DFT results

[r2SCAN] trigonal Ba₂Li₆In (P3̄m1), -3% [0001] uniaxial strain: mean atomic volume = 29.2 Å³ per atom
[r2SCAN] V2CrC2 (Cmc21): mean atomic volume = 9.5 Å³ per atom
[r2SCAN] monoclinic NbTe2 (C2/m), +0.75% uniaxial strain along [010]: mean atomic volume = 27.7 Å³ per atom; vs expt.: unstrained NbTe2 (C2/m): volume 26.20 Å³/atom (diffraction)
[r2SCAN] trigonal InAl₃As₂Bi₂ (P3m1): mean atomic volume = 28.6 Å³ per atom
[r2SCAN-L] Ti3AlN (Pm-3m), +1.2% uniaxial strain along [001]: mean atomic volume = 13.9 Å³ per atom
[PBEsol] tetragonal Na₂SiMoN₄ (I4̄), (001) biaxial strain, ε = +4.5%: mean atomic volume = 14.1 Å³ per atom
[MACE-MPA-0 (machine-learned potential)] rhombohedral Co₃Pt₂Ni₃ (R3̄m): mean atomic volume = 12.5 Å³ per atom
[LDA] rhombohedral SnS₂ (R3̄m), +2.4% [11̄00] uniaxial strain: mean atomic volume = 22.6 Å³ per atom